Task: estimate the r2SCAN result for Bi2O3 (space group P-421c).
Answer: static k value 34.2
In the lab, Bi2O3 (P21/c) shows a static permittivity of 40.

Q: What does PBEsol give for Cs3F2Br (space group P-3m1)?
A: The static k value is 9.0.

Task: estimate the r2SCAN result for Rb4H4TeS3 (space group P1) (on the lattice of K4H4TeS3).
Answer: static k value 6.2

Q: What does PBEsol give for Mg2BN2I (space group C2/c)?
A: The static k value is 9.4.

Task: estimate the r2SCAN result for Rb2Sc2F4Br3Cl (space group I4mm) (-3% biaxial strain in the (001) plane).
Answer: static k value 7.1

Task: estimate the r2SCAN result for ordered BaS0.5Se0.5 (space group P4/mmm) (on the lattice of Sr2SSe).
Answer: static k value 10.7

Task: estimate the r2SCAN result for rhombohedral LaGaO3 (space group R-3c) (+3.6% uniaxial strain along [1-100]).
Answer: static k value 32.9
In experiments on unstrained LaGaO3 (Pnma), the static permittivity is 26 (low-frequency dielectric measurement).

Task: estimate the r²SCAN+D3(BJ)-ATM result for lanthanum tantalate (space group I4_1/a).
Answer: static k value 15.9
Experimentally, LaTaO4 (monoclinic P21/c) has a static permittivity of 21.2 (ceramic, 300 K, infrared reflectivity fit).

Task: estimate the PBEsol result for Na2MgHgF6 (space group R3) (+1% uniaxial strain along [1-100]).
Answer: static k value 7.0

Q: What does PBEsol give for magnesium germanium nitride (space group Cm)?
A: The static k value is 9.6.

Task: estimate the PBEsol result for RbCdYBr5Cl (space group P1).
Answer: static k value 7.4

Q: What does PBEsol give for Ca2AlGaTa2O10 (space group C2)?
A: The static k value is 32.0.

Task: estimate the r2SCAN result for CuAgB2S4 (space group I-4).
Answer: static k value 9.3

Q: What does PBEsol give for Cs3KAu2AsP (space group Pm) (+2% biaxial strain in the (001) plane, other dimensions held) (remark: doubtful)?
A: The static k value is 15.8.

Q: What does r2SCAN give for K2HgSiSe4 (space group I-42m) (-1.2% uniaxial strain along [001])?
A: The static k value is 10.6.

Task: estimate the r2SCAN result for Sr2ScBiO6 (space group I4/m).
Answer: static k value 24.3

Q: What does LDA give for davemaoite (calcium metasilicate) (space group Pm-3m) (+1% uniaxial strain along [001])?
A: The static k value is 21.1.
As measured, unstrained CaSiO3 (wollastonite, P-1) has a static permittivity of 6.

Q: What does PBEsol+U+D3(BJ)-ATM give for VNbO5 (space group P4/nmm)?
A: The static k value is 24.7.

Q: What does r2SCAN give for KZn2BO3Br2 (space group R32)?
A: The static k value is 4.9.

Task: estimate the r²SCAN+D3(BJ) result for Ga3BP3Sb (space group Amm2) (remark: doubtful).
Answer: static k value 11.8

Q: What does LDA give for lithium hafnium chloride (space group R-3)?
A: The static k value is 7.5.

Q: What does r2SCAN give for SrH4O2Cl2 (space group C2/m)?
A: The static k value is 4.7.

Q: What does LDA give for Cs2MgI2Cl2 (space group I4/mmm)?
A: The static k value is 7.3.

Q: What does PBEsol give for Ga2AlBP4 (space group Amm2) (-4.5% uniaxial strain along [010], other dimensions held) (remark: doubtful)?
A: The static k value is 12.0.

Task: estimate the PBEsol result for B4PAs2Sb (space group R3m).
Answer: static k value 10.5

Q: What does PBEsol give for cadmium sulphide (space group R3m) (remark: doubtful)?
A: The static k value is 9.7.
Experimentally, CdS (P63mc) has a static permittivity of 8.9 (300 K).

Q: What does PBEsol give for Rb2PdH6 (space group Fm-3m)?
A: The static k value is 5.8.

Task: estimate the r2SCAN result for Ga2Se2Te (space group I4_1md) (-1% uniaxial strain along [001]).
Answer: static k value 8.8

Task: estimate the PBEsol result for LaNaOSe (space group P4/nmm).
Answer: static k value 18.2

Q: What does PBEsol give for orthorhombic barium disilicide (remark: doubtful)?
A: The static k value is 20.4.

Q: What does N12 give for cadmium indium sulfide (space group P-42m)?
A: The static k value is 9.5.
Measurements on CdIn2S4 (Fd-3m) find a static permittivity of 17.

Q: What does r²SCAN+D3(BJ) give for NaLiH4O2BrI (space group Pm) (at 4 GPa)?
A: The static k value is 6.7.